a (11-20)-oriented ZrRuN$_2$ surface (R-3m) (8.3 Å thick) was studied in DFT-PBE, where its mean distance to the nearest neighbour equals 2.133 Å, its distance between the film's outermost nuclei equals 6.528 Å and its shortest distance between two atoms equals 2.099 Å.
Cs$_3$RbH$_4$ (Pm-3m) was studied in DFT (r2SCAN), where its volume equals 31.3 Å³/atom.
Within HSE06@PBE, a 2D sheet of MoSSe is found to have an electron affinity of 3.65 eV.
A sheet of ZrTe2 (P-3m1) (4 layers) was studied in PBE+D3(BJ), where its work function equals 4.88 eV.
When bulk BeS (F-43m) is measured, the band gap is 5.5 eV. a (110)-oriented zinc-blende BeS surface (F-43m) (20.7 Å thick) was studied in DFT-PBEsol, where its calculated band gap equals 2.70 eV.
A tungsten atom occupying a hafnium lattice site (WHf) in HfZr$_3$ (P6$_3$/mmc) (1 out of 6) was studied in PET-OMat-S (machine-learned potential), where its substitution energy equals 1.49 eV.
Bi2In2As3Br3 (Cm) was studied in PET-OMAD-S+D3(BJ) (machine-learned potential), where its shear modulus (Hill average) equals 8.61 GPa and its Young's modulus (Hill average) equals 23.91 GPa.
Within DFT-PBEsol, the (100) surface of Hf2Mo2CN (Cmmm) (3.5 Å film) is found to have a mean distance to the nearest neighbour of 2.089 Å, a distance between the film's outermost nuclei of 2.533 Å and a shortest distance between two atoms of 2.006 Å.
Within vdW-DF-cx, a 2D sheet of NbSSe (R3m) (thickness 1 layer) (remark: doubtful) is found to have a work function of 5.94 eV.
When unstrained Na2PdC2 (P-3m1) is measured, the smallest direct gap is 2.09 eV (powder, diffuse reflectance). Within optB86b-vdW, Na$_2$PdC$_2$ (P-3m1) (-2% biaxial strain in the (0001) plane, indexed on the ordered cell) is found to have a calculated widest gap near the Fermi level of 0.831 eV and a calculated gap between filled and empty levels of 0.831 eV.
A nitrogen atom occupying an oxygen lattice site (NO) (site 2 of 8) in CdZnO$_2$ (P3m1) (x_N = 4.17%) was studied in DFT (r2SCAN) (remark: doubtful: the moment doesn't fit the electron count, so bands are partly filled on this k-mesh), where its net spin moment of the cell equals 1.119 μB and its largest spin moment on one atom equals 0.479 μB.
When PtGa2 (Fm-3m) is measured, the volume is 17.21 Å³/atom (diffraction). Within DFT-PBE, fluorite-type PtGa2 (Fm-3m) is found to have a volume of 18.1 Å³/atom.
a (100)-oriented In$_2$AlP$_3$ surface (I-4m2) (8.1 Å thick) was studied in DFT (LDA), where its electron affinity equals 4.35 eV.
Within DFT (LDA), the (10-10) surface of wurtzite MgTe (P63mc) (8.0 Å film) (remark: doubtful: it includes the strain energy of another functional's geometry) is found to have a surface energy of 0.37 J/m2.
A neutral indium-site vacancy (VIn) in ScInAl$_2$O$_6$ (R3) (calculated in a cell of 40 atoms) was studied in DFT (LDA), where its calculated widest gap near the Fermi level equals 3.208 eV and its calculated gap between filled and empty levels equals 0.000 eV.
A neutral antimony-site vacancy (VSb) (next to 3 Al and 1 Ga) in Ga$_2$AlPSb$_2$ (P3m1) (24-atom supercell, referenced to the pure elements) was studied in PBEsol+D3 (remark: doubtful: it includes the strain energy of another functional's geometry), where its formation energy equals 2.95 eV.